## InAlO3 (R3), Sn substituting for Al (site 2 of 2), 1 in 8
hybrid DFT (HSE06) results
remark: doubtful: it includes the strain energy of another functional's geometry
substitution energy E_sub: 5.74 eV

## hexagonal holmium sesquioxide, (11-20) face, slab thickness = 5.4 Å
DFT (PBEsol) results
remark: not the ground state
computed VBM–CBM gap: 0.18 eV
expt.: bulk Ho2O3 (Ia-3): band gap 5.3 eV

## monoclinic VPt3S3Se5 (Cm), nanosheet, number of layers: 1
GAM results
remark: doubtful
ionization potential (IP): 5.22 eV

## monoclinic ordered Mg0.625Zn0.375O (Pm)
DFT (r2SCAN) results
remark: doubtful: it includes the strain energy of another functional's geometry
mixing enthalpy with respect to R3m ZnO and R3m MgO: -6.570 meV per atom

## rhombohedral RbK2Cu3As2 (R-3m), neutral vacancy on the As sublattice (V_As), cell size N_atoms = 32
DFT (r2SCAN) results
total spin moment per cell: 0.933 μB
maximum local spin moment: 0.035 μB

## tetragonal SrY3In4 (P4/mmm), neutral Y-on-In antisite defect (Y_In), 32-atom simulation cell, with respect to the elemental phases
MACE-MPA-0 (machine-learned potential) results
ΔEf: 1.23 eV

## orthorhombic CuSiO3 (copper(II) metasilicate) (Pmma), Cl substituting for O (Cl_O) (2-fold site), substitution level 1/18
HSE06+D3(BJ) results
remark: not the ground state
computed largest Eg near the Fermi energy: 2.993 eV
computed HOMO-LUMO energy gap ΔEHL: 0.057 eV
total spin moment per cell: 5 μB
maximum local spin moment: 0.756 μB
expt.: undoped CuSiO3 (dehydrated dioptase, R-3): band gap 3.52 eV (powder, 300 K, UV-VIS reflectance)

## monoclinic Zr2RhAu6 (C2/m), (100) face, slab thickness = 12.0 Å
DFT (PBEsol) results
WF: 4.63 eV

## tetragonal Y2RhAl4Ge2 (I4/mmm), (100) face, slab thickness = 8.3 Å
hybrid DFT (HSE06) results
WF: 4.01 eV

## cubic Ba2HfMoO6 (Fm-3m)
DFT (r2SCAN) results
DOS near EF (about ±0.4 eV): 0.280 states/eV per atom
spin polarisation in the vicinity of the Fermi level: 99.31 %
maximum local spin moment: 1.236 μB

## monoclinic Cd2HgC3N6 (C2/m)
hybrid DFT (HSE06) results
computed VBM–CBM gap: 2.48 eV

## K2NiF4-type calcium orthosilicate (I4/mmm)
TPSSh results
computed largest Eg near the Fermi energy: 5.447 eV
computed HOMO-LUMO energy gap ΔEHL: 5.447 eV

## monoclinic Sn4PtS5Se5 (Cm)
r²SCAN+D3(BJ) results
volume per atom: 24.0 Å3/atom

## tetragonal Ir3PtAl4 (P4/mmm), neutral vacancy on the Al sublattice (V_Al) (13-fold site), cell size N_atoms = 32
DFT (r2SCAN) results
average outward movement of the atoms coordinating the defect site: -0.033 angstrom
maximum change in position of a host atom: 0.123 angstrom

## monoclinic Na4MgSi2Se6 (C2), neutral Cu interstitial (Cu_i), cell size N_atoms = 26
hybrid DFT (HSE06) results
computed largest Eg near the Fermi energy: 2.770 eV
computed HOMO-LUMO energy gap ΔEHL: 0.000 eV
expt.: undoped Na4MgSi2Se6 (C2): band gap 2.85 eV (UV-vis-NIR diffuse reflectance)

## monoclinic MnRh3Pt (P21/m), (010) face, slab thickness = 7.6 Å
BEEF-vdW results
remark: not the ground state
WF: 5.13 eV